DFT results

compound  space group  system  theory  result  measured
monoclinic Ge3 Sn2  Cm, No. 8  In_Sn defect (next to 1 Ge and 3 Sn), x_In = 25%  PBEsol  a-axis lattice constant 22.40 Å; unit-cell edge length b 4.099 Å; c 6.135 Å; average distance from the dopant site to its 4 nearest neighbors 2.774 Å; volume change per atom -0.885 %  -
trigonal GST-147  -  P_Te defect (site 3 of 4), site fraction 1/21  rev-vdW-DF2  a-axis lattice constant 4.269 Å; c 23.44 Å; average distance from the dopant site to its 6 nearest neighbors 2.818 Å; volume change per atom -2.032 %  -
monoclinic Ge1 Si5 Sn4  Cm, No. 8  Sb_Sn defect (next to 2 Ge and 2 Si), x_Sb = 25%  r2SCAN  a-axis lattice constant 21.48 Å; unit-cell edge length b 4.301 Å; c 5.789 Å; average distance from the dopant site to its 4 nearest neighbors 2.660 Å; volume change per atom 0.606 %  -
orthorhombic As1 Sb1 Se3  Pnma, No. 62  -  rVV10  a-axis lattice constant 12.67 Å; unit-cell edge length b 3.941 Å; c 10.96 Å  -
trigonal Mo2 S1 Se3  P3m1, No. 156  As_Se defect (site 2 of 3), site fraction 1/12  rev-vdW-DF2  a-axis lattice constant 3.281 Å; c 12.62 Å; average distance from the dopant site to its 3 nearest neighbors 2.562 Å; volume change per atom -0.910 %  -
ScGaAl2P4  P4/mmm  -  r2SCAN  a-axis lattice constant 3.642 Å; c 10.28 Å; density 3.564 g cm⁻³; mean nearest-neighbour distance 2.524 Å; minimum distance between any two atoms 2.476 Å  -
rhombohedral Al1 As1 Bi1 In1  R3m, No. 160  -  r2SCAN  a-axis lattice constant 4.414 Å; c 21.50 Å; density 5.844 g cm⁻³; mean nearest-neighbour distance 2.580 Å; minimum distance between any two atoms 2.456 Å  -
orthorhombic calcium plumbate  Pbam, No. 55  -  r2SCAN  a-axis lattice constant 5.853 Å; unit-cell edge length b 9.790 Å; c 3.398 Å; density 5.993 g cm⁻³; mean nearest-neighbour distance 2.227 Å; minimum distance between any two atoms 2.129 Å  a = 5.836, b = 9.745, c = 3.381 Å (on the paper's own axes)
cubic indium phosphide  F-43m, No. 216  Sn_In defect, x_Sn = 12.5%  PBE  a-axis lattice constant 5.998 Å; average distance from the dopant site to its 4 nearest neighbors 2.620 Å; volume change per atom 1.989 %  -
FeCo3Ni3Ge  P4mm  -  PBEsol  a-axis lattice constant 3.517 Å; c 6.949 Å  -
monoclinic Cl4 Cs1 K3  C2/m, No. 12  Rb_Cs defect, site fraction 1/4  PBE  a-axis lattice constant 15.32 Å; unit-cell edge length b 4.608 Å; c 8.020 Å; average distance from the dopant site to its 6 nearest neighbors 3.321 Å; volume change per atom -1.133 %  -
rhombohedral Hf1 Li2 Mo1 O6  R3, No. 146  -  PBEsol  a-axis lattice constant 5.147 Å; c 13.77 Å  -